DFT results

Q: What does r2SCAN+rVV10 give for AgSbPCl (Amm2) (at 1.5 GPa)?
A: The calculated band gap is 0.00 eV.

Task: estimate the HSE06@PBE result for GeBi4Te7 (No. 164) ([1-100] axis strained uniaxially by -1.5%).
Answer: calculated band gap 0.70 eV
Experimentally, unstrained GeBi4Te7 (P-3m1) has a band gap of 0.22 eV (0 K).

Task: estimate the HSE06@PBE result for SnZnSSe (No. 156).
Answer: calculated band gap 1.17 eV

Task: estimate the HSE06 result for a freestanding sheet of BiI3.
Answer: calculated band gap 3.30 eV

Task: estimate the HSE06 result for B20 RuSi (remark: doubtful: the step to a band edge, which was taken from another method's bands, may not hold here).
Answer: calculated band gap 0.73 eV
When it is measured, the band gap is 0.26 eV (electrical transport).

Task: estimate the HSEsol result for Be5CdO6 (No. 8) (using the Be5ZnO6 cell parameters).
Answer: calculated band gap 5.28 eV

Q: What does PBE give for BePbAs2 (No. 160) ([11-20] axis strained uniaxially by -3.6%)?
A: The calculated band gap is 0.00 eV.

Task: estimate the PBE0 result for ordered LiTa0.5Nb0.5O3 (No. 5).
Answer: calculated band gap 6.13 eV

Q: What does PBEsol give for MoVN2 (No. 123) (at 2.5 gigapascals)?
A: The calculated band gap is 0.00 eV.

Task: estimate the PBEsol result for InAg7O4 (No. 12).
Answer: calculated band gap 0.00 eV

Task: estimate the r2SCAN result for AlB2P3 (Cmc21) (at 16 GPa).
Answer: calculated band gap 0.00 eV

Q: What does PBE0 give for rutile SnO2 (No. 136)?
A: The calculated band gap is 3.10 eV.
In experiments on it, the band gap is 3.5 eV (approximate).

Q: What does HSE06 give for LaYO3 (P-3m1)?
A: The calculated band gap is 5.55 eV.

Task: estimate the revPBE result for GaAl2P3 (Cm) (+4.5% uniaxial strain along [001]).
Answer: calculated band gap 1.52 eV

Task: estimate the PBEsol result for Y3Ir2Ga2Sb2 (No. 12) ([001] axis strained uniaxially by +1%).
Answer: calculated band gap 0.00 eV

Q: What does B3LYP give for SiGe (Pmm2) (-1.5% biaxial strain in the (001) plane)?
A: The calculated band gap is 1.38 eV.
In the lab, Si0.5Ge0.5 (alloy, amorphous) shows an optical gap of 1.43 eV (film, hydrogenated a-Si,Ge:H, about 50 at.% Ge, magnetron sputtered, Tauc plot).

Q: What does mBJ give for rutile-type VF2?
A: The calculated band gap is 3.71 eV.

Task: estimate the HSE06 result for ZnSe (No. 180).
Answer: calculated band gap 1.76 eV
Experiment gives ZnSe (F-43m) a band gap of 2.58 eV (298 K, direct).

Q: What does PBE give for CdZn2O3 (No. 36) (+2% biaxial (001) strain at constant perpendicular cell length)?
A: The calculated band gap is 0.22 eV.

Q: What does HSE06 give for MgFBr (No. 194) ([1-100] axis strained uniaxially by -1.2%)?
A: The calculated band gap is 5.17 eV.

Task: estimate the GW (G0W0 from LDA) result for cubic CaTiO3 (No. 221).
Answer: calculated band gap 3.47 eV
Experiment gives CaTiO3 (orthorhombic, Pnma) a band gap of 3.6 eV.

Task: estimate the PW91 result for SnSi2C3 (No. 156).
Answer: calculated band gap 0.00 eV

Task: estimate the BLYP result for Zr3N (R-3c).
Answer: calculated band gap 0.00 eV

Q: What does GW (G0W0 from PBE) give for moissanite-6H (SiC) ((0001) biaxial strain, ε = +1%)?
A: The calculated band gap is 2.79 eV.
In the lab, unstrained SiC (6H, P63mc) shows a band gap of 3.03 eV (0 K, indirect).

Q: What does PBE+U give for Sr2HfMnO6 (No. 123) (remark: not the ground state)?
A: The calculated band gap is 0.00 eV.

Q: What does HSE06 give for Sb2Te3 (No. 166) (at 2 gigapascals)?
A: The calculated band gap is 0.00 eV.
Experimentally, Sb2Te3 (tetradymite, R-3m) at ambient pressure has a band gap of 0.3 eV (298 K).

Q: What does HSE06@PBE give for H4MgZnO4 (C2/m) (on the lattice of H4MgCdO4)?
A: The calculated band gap is 4.52 eV.

Task: estimate the PBE+D3(BJ) result for beta-TiBr3 (P63/mcm).
Answer: calculated band gap 0.00 eV

Task: estimate the LDA result for IrNiGe (P63/mmc).
Answer: calculated band gap 0.00 eV

Task: estimate the HSE06 result for CsPbClI2 (No. 47) (at 3 gigapascals).
Answer: calculated band gap 2.85 eV

Q: What does HSE06 give for GeSiO4 (Cmmm)?
A: The calculated band gap is 5.12 eV.

Task: estimate the HSEsol result for InAlO3 (No. 146) (using the ScAlO3 cell parameters).
Answer: calculated band gap 4.31 eV